Computed values

trigonal Ce₂TiO₆ (space group P3̄m1); BLYP+U (remark: without LO-TO splitting); highest-frequency Γ mode without LO–TO splitting 564 1/cm
tetragonal Li₂VSe₂ (space group P4̄m2), ferromagnetic configuration; DFT (LDA); D(E) averaged from about 0.4 eV below to about 0.4 eV above E_F 0.515 states/eV per atom; spin polarisation in the vicinity of the Fermi level 65.06 %; largest local magnetic moment (spin contribution) 2.164 μB
MgHfO3 (space group P4mm); SevenNet-0 (machine-learned potential) (remark: doubtful: the cell is unstable against strain in DFT); c11 208.2 GPa; c12 27.77 GPa; c13 87.74 GPa; c33 103.1 GPa; c44 -184.7 GPa
B13N2 (space group R-3m); PET-MAD-S 1.6 (machine-learned potential); volume per atom 7 Å³ per atom; vs lab value: volume 7.00 Å³/atom (297 K, diffraction)
trigonal CoNiSn (space group P3m1); DFT-PBEsol; D(E) averaged from about 0.2 eV below to about 0.2 eV above E_F 0.879 states/eV per atom; spin polarisation in the vicinity of the Fermi level -23.26 %; largest local magnetic moment (spin contribution) 0.597 μB
orthorhombic Fe₃CoPt₃Ni₅ (space group Pmm2); EAM (force field); volume per atom 12 Å³ per atom
rhombohedral HfNb₄C₅ (space group R3̄m); MACE-MPA-0 (machine-learned potential) (remark: without LO-TO splitting); highest-frequency Γ mode without LO–TO splitting 664 1/cm
orthorhombic ordered Mg₀.₈₇₅Hg₀.₁₂₅Se₀.₇₅Te₀.₂₅ (space group Amm2); DFT-PBEsol; cell parameter a 4.317 Å; b 17.26 Å; unit-cell edge length c 12.08 Å; calculated density 4.058 g/cc; average nearest-neighbour interatomic distance 2.602 Å
tetragonal ordered Mg₀.₅Zn₀.₅Se (space group P4/mmm), shear strain of +2.25% between the [110] and [001] directions; DFT-PBEsol (remark: doubtful); D(E) averaged from about 0.2 eV below to about 0.2 eV above E_F 0.108 states/eV per atom
monoclinic PdPtCo₂O₄ (space group C2/m); PET-OMAD-S (machine-learned potential) (remark: without LO-TO splitting); highest-frequency Γ mode without LO–TO splitting 709 1/cm
trigonal HfSn₃S₇Se (space group P3m1), under an applied pressure of 4.5 GPa; rev-vdW-DF2; calculated minimum vertical band gap 1.056 eV
tetragonal Sr₂RuTaO₆ (space group P4/mmm); DFT-PBE; enthalpy of formation -2.6 eV per atom
orthorhombic ordered Zr₀.₂₅Hf₀.₇₅Si (space group Pmm2); PET-OMat-S (machine-learned potential); volume per atom 18 Å³ per atom
hexagonal GeSe (space group P6₃/mmc); DFT-r2SCAN; D(E) averaged from about 0.2 eV below to about 0.2 eV above E_F 0.126 states/eV per atom
tetragonal Pb₃ZrTi₂O₉ (space group P4mm), -2% biaxial strain parallel to (001); DFT-PBEsol; cell parameter a 3.874 Å; unit-cell edge length c 13.23 Å; calculated density 7.965 g/cc; average nearest-neighbour interatomic distance 2.026 Å; shortest Zr–neighbor distance in the first coordination shell 1.957 Å; longest Zr bond length in the first coordination shell 2.036 Å
L12 TiNi₃ (space group Pm3̄m); DFT-PBEsol (remark: without LO-TO splitting); highest-frequency Γ mode without LO–TO splitting 280 1/cm
trigonal Rb₂PtC₂ (space group P3̄m1), same cell size and shape as Cs₂PtC₂; HSE06@PBE; calculated minimum vertical band gap 1.708 eV
monoclinic VOF (space group P2₁/c), under uniaxial strain of -0.5% in the [001] direction; CHGNet 0.3.0 (machine-learned potential); E_strain 0.116 meV per atom; uniaxial stress (+ tensile, − compressive) -0.686 GPa
tetragonal Sr₂TiMnO₆ (space group P4/mmm), under uniaxial strain of +2% in the [100] direction; DFT-PBEsol (remark: not the ground state; doubtful); D(E) averaged from about 0.2 eV below to about 0.2 eV above E_F 0.118 states/eV per atom; spin polarisation in the vicinity of the Fermi level 68.49 %
trigonal GeBi₃SbS₇ (space group P3m1), -1% biaxial strain parallel to (0001); WC; directionally averaged hole effective mass (harmonic mean) 0.400 mₑ
AlGa3N4 (space group Pm); HSE06@PBE; calculated minimum vertical band gap 3.461 eV; vs lab value: AlGa3N4 (alloy, P63mc): band gap 3.95 eV (film, 106 nm, 300 K, spectroscopic ellipsometry)
TaMoCo2 (space group Cmmm), +3.6% shear strain between [001] and [100]; PET-OMat-S (machine-learned potential) (remark: without LO-TO splitting); highest-frequency Γ mode without LO–TO splitting 243 1/cm
quartz (SiO₂) (space group P3₁21), -1.5% biaxial strain parallel to (0001); r²SCAN+rVV10 (remark: doubtful); directionally averaged hole effective mass (harmonic mean) 3.382 mₑ
rhombohedral SrCu₄As₂ (space group R3̄m), -2% biaxial strain parallel to (0001); MACE-MPA-0 (machine-learned potential); E_strain 8.562 meV per atom; average in-plane stress (tensile positive) -4.107 GPa
CdTe; DFT-PBEsol; calculated energy gap 0.6 eV; vs lab value: band gap 1.5 eV (zinc blende)
rhombohedral AlSbTe₃ (space group R3m); r²SCAN+rVV10 (remark: doubtful); D(E) averaged from about 0.2 eV below to about 0.2 eV above E_F 0.064 states/eV per atom
hexagonal La₂O₂S (space group P3̄m1), -0.75% biaxial strain parallel to (0001); DFT-PBE (remark: doubtful); low-frequency dielectric constant 17
Zr2InS3 (space group P-3m1); revPBE; D(E) averaged from about 0.2 eV below to about 0.2 eV above E_F 0.474 states/eV per atom
MnFeGa (space group P63/mmc); DFT-PBEsol (remark: doubtful); D(E) averaged from about 0.2 eV below to about 0.2 eV above E_F 1.274 states/eV per atom; spin polarisation in the vicinity of the Fermi level -31.61 %
La2PN (space group P4/mmm); optB88-vdW; volume per atom 24 Å³ per atom
rhombohedral ordered Cd₀.₂Zn₀.₈S₀.₈Se₀.₂ (space group R3m), shear strain of +6.75% between the [11̄00] and [0001] directions; PET-OMat-S (machine-learned potential); E_strain 7.238 meV per atom; shear component of the stress tensor 1.514 GPa
monoclinic ordered AgInSe₀.₅S₁.₅ (space group C2); PBE0; calculated energy gap 2.0 eV